Formula; Space group; Case; measured; Method; Remark; Result
NdVO4; I41/amd; -; a = 7.331, c = 6.436 Å (powder); optB88-vdW; -; "unit-cell parameter a 7.376 angstrom; unit-cell edge length c 6.464 angstrom"
Ag2WO4; Pnn2; -; Ag2WO4 (phase not stated): formation enthalpy = -965.71 kJ/mol; r2SCAN; -; ΔEf -1.41 eV atom⁻¹
B1 NaBr; -; -; a = 5.95 Å (rock salt, X-ray diffraction); r2SCAN+D4; -; unit-cell parameter a 5.924 angstrom
beryllonite (NaBePO4); P21/c; -; -; HSE06; -; "unit-cell parameter a 8.148 angstrom; b 7.827 angstrom; unit-cell edge length c 16.374 angstrom; angle β between lattice vectors a and c 119.76 °"
cubic GaAs; -; -; formation enthalpy = -17 kcal/mol (298 K); AM05; -; ΔEf -0.33 eV atom⁻¹
ilmenite-type NiTiO3; -; -; static permittivity = 17.1 (powder, impedance spectroscopy at 1 kHz); BLYP; -; static k value 24.1
Tl2Hg3S4; C2/c; at the r2SCAN+rVV10 geometry; optical gap = 2.05 eV (at an unstated temperature); B3LYP; it relaxed far from the starting structure; computed bandgap energy 2.69 eV
Cs2CuNbSe4; Fddd; -; a = 5.804, b = 14.486, c = 25.418 Å (293 K, diffraction, on the paper's own axes); r2SCAN; -; "b 14.746 angstrom; unit-cell edge length c 25.791 angstrom"